First-principles data

| formula | space group | system | theory | result | observed |
|---|---|---|---|---|---|
| ordered In0.8Ga0.2P | Imm2, #44 | - | HSE06@PBE | calculated smallest direct gap 1.476 eV | In0.8Ga0.2P (alloy, F-43m): band gap = 1.54 eV (single crystal, 300 K, direct, absorption) |
| InGaAl2O6 | Cm | - | mBJ | calculated energy gap 4.68 eV | - |
| wurtzite MgO | P6_3mc, #186 | - | DFT-PBE | calculated smallest direct gap 3.409 eV | MgO (Fm-3m): band gap = 7.77 eV (reflectance) |
| ordered MgSn0.5Si0.5N2 | C2, #5 | +1.2% biaxial strain in the (001) plane | DFT (r2SCAN) | hole eff. mass (directional harmonic avg.) 4.083 m0; E(ε) − E(0) 2.990 meV atom⁻¹; average in-plane stress (σ_xx + σ_yy)/2 (tensile > 0) 3.429 GPa | - |
| ordered Mg0.5Zn0.5S0.5Se0.5 | P3m1, #156 | +1.6% uniaxial strain along [0001] | vdW-DF-C09 | volume per atom 22.7 Å³/atom | - |
| ordered Ba0.5Ca0.5SnO3 | P4/mmm, #123 | - | SevenNet-0 (machine-learned potential) | volume per atom 14.0 Å³/atom | - |
| zinc blende BeO | - | +0.8% biaxial strain in the (111) plane | GW (G0W0@PBE) | calculated smallest direct gap 9.893 eV | unstrained BeO (bromellite, P63mc): band gap = 10.2 eV |
| ScZn2Te3F | P-6m2, #187 | - | optB88-vdW | density of states within about 0.2 eV of the Fermi energy 0.163 states/eV per atom | - |
| NiMn | R-3m | - | DFT (LDA) | density of states within about 0.2 eV of the Fermi energy 1.617 states/eV per atom; average band velocity magnitude at E_F 2.878 10⁵ m/s | - |
| TiCr2Ge6 | C222 | -4.5% biaxial strain in the (001) plane, other dimensions held | DFT-PBE | density of states within about 0.2 eV of the Fermi energy 0.374 states/eV per atom; DOS spin polarization near E_F -16.55 %; largest local magnetic moment (spin contribution) 0.882 Bohr magnetons; E(ε) − E(0) 66.44 meV atom⁻¹; average in-plane stress (σ_xx + σ_yy)/2 (tensile > 0) -17.60 GPa | - |
| cubic perovskite LaScO3 | Pm-3m, #221 | - | r2SCAN+rVV10 | calculated energy gap 3.24 eV | LaScO3 (Pnma): band gap = 6.0 eV (onset of optical conductivity) |
| GaAl2P3 | Imm2, #44 | - | optB88-vdW | volume per atom 20.9 Å³/atom | - |
| ordered W0.5Mo0.5VO5 | P-4, #81 | - | hybrid DFT (HSE06) | net magnetic moment μ 0.14 μ_B/atom | - |
| Ba2TiSnO6 | Fm-3m, #225 | - | DFT (LDA) | volume per atom 13.0 Å³/atom | - |
| ScPb2BiO6 | Imm2, #44 | on the lattice of ScPb2SbO6 | DFT-PBE | mean nearest-neighbor separation 2.102 Å; ⟨d_NN⟩ (Bi site, 6-fold coordination) 2.074 Å | - |
| BaAgVF7 | C2, #5 | - | PBE+U | net magnetic moment μ 0.10 μ_B/atom | - |